Calculations on the (011) facet of Tl3AgTe2 (P2_1/c, #14) with r²SCAN+rVV10 yield a γ_surf of 0.40 J m⁻².
With DFT-r2SCAN, we obtain for Ni3RhSi4 (P2_1/m, #11) a V/N of 12.4 Å³/atom.
Calculations on Mg2HgS3 (Cmc2_1, #36) with r²SCAN+rVV10 yield a ρ of 4.08 g/cm³, a signed distance to the hull of all other phases (positive above) of 53 meV atom⁻¹ and a cohesive energy of the solid of 3.43 eV/atom.
Calculations on the (110) facet of Zn3BeS4 (I-42m, #121) with HSE06, as a correction to r²SCAN+rVV10 yield an IP_HSE06 of 6.84 eV and a HSE06 electron affinity of the most stable surface of 2.78 eV.
With DFT-r2SCAN, we obtain for KCuO (I4/mmm) a theoretical smallest direct band-gap energy E_g,dir of 1.72 eV.
With r²SCAN+rVV10, we obtain for KCuSn3 (I4mm, #107) (NM calculation) a formation energy per atom of -0.16 eV/atom.
Calculations on Na2Pb3S4 (C2/m, #12) with HSE06+D3 yield a magnetic moment per atom of 0.00 Bohr magnetons per atom.
Calculations on the (112) facet of CuNi2O4 (C2/m, #12) (slab: large) with DFT-r2SCAN yield a hydrogen adsorption energy calculated with the r²SCAN functional of -1.27 eV.
With r²SCAN+rVV10, we obtain for Li4Ta3NbO12 (R3, #146) a theoretical energy gap of 4.16 eV. Measurements on LiNb0.25Ta0.75O3 (alloy, R3c) find a band gap of 4.18 eV (diffuse reflectance).
Calculations on Co4SnSb12 (Im-3, #204) with DFT-r2SCAN yield a bulk modulus B_0 of 91 GPa.
With r²SCAN+rVV10, we obtain for the (111) surface of B33 HfPt (Cmcm) an electron work function of 4.22 eV.
With r²SCAN+U, we obtain for the (111) surface of Cu2CoTeO6 (I212121) a γ_surf of 1.09 J m⁻².